Simulation summary

| formula | space group | case | functional | volume [Å³ per atom] | lab value |
|---|---|---|---|---|---|
| cubic HI3Rb4 | Pm-3m, no. 221 | - | LDA | 42 | - |
| rhombohedral TiF (titanium fluoride) | R-3m, no. 166 | at 6 GPa | r2SCAN+D3(BJ)-ATM | 12 | - |
| zinc blende GaN | F-43m, no. 216 | -2.4% equibiaxial strain in (001) | WC | 12 | unstrained GaN (P63mc): volume 11.52 Å³/atom (diffraction) |
| tetragonal BrCs2F5KMo | I4mm, no. 107 | - | HSEsol | 23 | - |
| orthorhombic Mg3CdO4 (magnesium cadmium oxide) | Pmmm, no. 47 | - | HSE06 | 10 | - |
| tetragonal Zr2CuHg intermetallic | P4/mmm, no. 123 | - | HSE06 | 19 | - |
| rhombohedral Hf2TiSe6 (hafnium titanium selenide) | R-3, no. 148 | -3% equibiaxial strain in (0001) | rVV10 | 24 | - |
| trigonal HfS2Te2Zr | P-3m1, no. 164 | +1% equibiaxial strain in (0001) | rVV10 | 27 | - |
| orthorhombic In3Ga2AlAs6 (indium gallium aluminum arsenide) | C222, no. 21 | - | r2SCAN+D3(BJ)-ATM | 25 | - |
| 1T-Te2Ti | - | uniaxial [1-100] strain of +1% | HSE06+D3(BJ) | 25 | unstrained Te2Ti (P-3m1): volume 26.76 Å³/atom (diffraction) |
| Zr6AlGa2N3 | C2/m | - | HSEsol | 16 | - |
| trigonal TaWMo4 intermetallic | P-3m1, no. 164 | - | PBEsol | 16 | - |